Q: What does DFT-LDA give for InBi$_2$ (P6/mmm) (ε_[1-100] = +0.8%, uniaxial)?
A: The density of states N(E) averaged over approximately E$_F$ ± 0.2 eV is 0.517 states/eV per atom.

Task: estimate the r²SCAN+rVV10 result for NbAlCo (P63/mmc).
Answer: density of states N(E) averaged over approximately E$_F$ ± 0.2 eV 0.443 states/eV per atom

Q: What does GGA-PBEsol give for La2VNiO6 (R-3) (remark: not the ground state)?
A: The density of states N(E) averaged over approximately E$_F$ ± 0.2 eV is 0.569 states/eV per atom, the spin polarization around the Fermi energy is 40.89 % and the largest single-site spin moment (m$_{max}$) is 1.354 μ_B.

Task: estimate the optB88-vdW result for Sc$_2$PAs (P6$_3$/mmc).
Answer: density of states N(E) averaged over approximately E$_F$ ± 0.2 eV 0.166 states/eV per atom

Task: estimate the SG4 result for MoIr$_2$Co (Cmcm) ((001) biaxial strain, ε = -0.75%).
Answer: density of states N(E) averaged over approximately E$_F$ ± 0.2 eV 0.843 states/eV per atom, energy relative to the unstrained structure 3.355 meV per atom and average in-plane normal stress (+ tensile, − compressive) -5.298 GPa

Task: estimate the HSE result for MgPd$_5$Zn$_2$ (I4/mmm).
Answer: density of states N(E) averaged over approximately E$_F$ ± 0.2 eV 0.160 states/eV per atom

Task: estimate the GGA-PBEsol result for AuSi$_4$P$_2$ (C2/m).
Answer: density of states N(E) averaged over approximately E$_F$ ± 0.2 eV 0.276 states/eV per atom

Q: What does DFT-LDA give for V$_7$Cu (Im-3m)?
A: The density of states N(E) averaged over approximately E$_F$ ± 0.2 eV is 1.285 states/eV per atom.

Q: What does WC give for NbMo$_7$ (P4/mmm)?
A: The density of states N(E) averaged over approximately E$_F$ ± 0.2 eV is 0.553 states/eV per atom.

Task: estimate the r²SCAN-L result for Hf$_5$In$_3$ (Cmmm).
Answer: density of states N(E) averaged over approximately E$_F$ ± 0.2 eV 0.695 states/eV per atom

Task: estimate the MS-PBEl result for Ta$_2$Nb$_7$ (C2/m).
Answer: density of states N(E) averaged over approximately E$_F$ ± 0.2 eV 1.444 states/eV per atom

Q: What does r²SCAN give for Co$_2$SiGe (Cm) (uniaxial [001] strain of +1.6%, laterally clamped)?
A: The density of states N(E) averaged over approximately E$_F$ ± 0.2 eV is 0.515 states/eV per atom, the energy relative to the unstrained structure is 3.470 meV per atom and the uniaxial stress (+ tensile, − compressive) is 5.653 GPa.

Q: What does optB86b-vdW give for CoNi (C2/m)?
A: The density of states N(E) averaged over approximately E$_F$ ± 0.2 eV is 1.101 states/eV per atom, the average Fermi velocity is 2.680 10⁵ m/s, the spin polarization around the Fermi energy is -72.52 %, the largest single-site spin moment (m$_{max}$) is 1.652 μ_B and the ΔE relative to P4/nmm is 9.53 meV per atom.
When CoNi (alloy, Fm-3m) is measured, the ordered moment is 1.8 μB (for Co, neutron diffuse scattering).

Task: estimate the r²SCAN result for HfTa$_2$SiC$_4$ (R3m) (remark: doubtful: the average over energy may be far from the value at the Fermi level itself, and can even change the other way).
Answer: density of states N(E) averaged over approximately E$_F$ ± 0.2 eV 0.168 states/eV per atom

Q: What does GGA-PBEsol give for Ag$_2$AuSn$_4$ (C2/m)?
A: The density of states N(E) averaged over approximately E$_F$ ± 0.2 eV is 0.435 states/eV per atom, the Voigt–Reuss–Hill shear modulus is 16.29 GPa, the isotropic Young's modulus in the Voigt–Reuss–Hill (VRH) scheme is 45.51 GPa, the Poisson's ratio (Hill) is 0.397, the longitudinal wave velocity of the polycrystalline aggregate is 3.258 km s⁻¹ and the S-wave velocity of the polycrystalline material is 1.348 km s⁻¹.

Q: What does r²SCAN give for ZrAl3-type MnPd$_3$?
A: The density of states N(E) averaged over approximately E$_F$ ± 0.2 eV is 0.705 states/eV per atom, the spin polarization around the Fermi energy is -31.06 % and the largest single-site spin moment (m$_{max}$) is 4.184 μ_B.
When MnPd3 (I4/mmm) is measured, the ordered moment is 4 μB (for Mn, give or take 0.2, by neutron diffraction, on a polycrystal).